Simulation summary

Li₄Sr₃P₄ (#71)
functional: r2SCAN+rVV10
compression modulus: 51 GPa

rhombohedral samarium iron nitride
functional: DFT-r2SCAN
compression modulus: 155 GPa

LiBH4 (Ama2)
functional: DFT-r2SCAN
compression modulus: 18 GPa
experiment: LiBH4 (Pnma): bulk modulus = 14.5 GPa

AsS₂ (#4)
functional: r2SCAN+rVV10
compression modulus: 18 GPa

CaCd₂P₂ (#164)
functional: r2SCAN+rVV10
compression modulus: 65 GPa

Ga2GeO5 (P-1)
functional: r2SCAN+rVV10
compression modulus: 161 GPa

Sr₃CdS₄ (#47)
functional: DFT-r2SCAN
compression modulus: 57 GPa

LiPbCl₃ (#62)
functional: DFT-r2SCAN
compression modulus: 33 GPa